{"formula": "indium aluminum nitride (InAl5N6)", "sg": "No. 8", "xc": "PET-OMAD-S (machine-learned potential)", "heat of formation [eV atom⁻¹]": -1.20}
{"formula": "InN", "sg": "P-6m2", "xc": "PET-OMAD-S (machine-learned potential)", "mean atomic volume [A^3/atom]": 13.1, "experiment": "InN (P63mc): volume = 15.39 Å³/atom (diffraction)"}
{"formula": "HgSiN2", "sg": "No. 122", "case": "at 2.5 GPa", "xc": "DFT (PBE)", "mean atomic volume [A^3/atom]": 12.3}
{"formula": "tungsten chromium silicide (WCrSi4)", "sg": "No. 65", "case": "+1.6% biaxial strain in the (001) plane, other dimensions held", "xc": "DFT (LDA)", "D(E) averaged from about 0.2 eV below to about 0.2 eV above EF [states/eV per atom]": 0.123, "avg. in-plane stress (+ = tension) [GPa]": 8.761}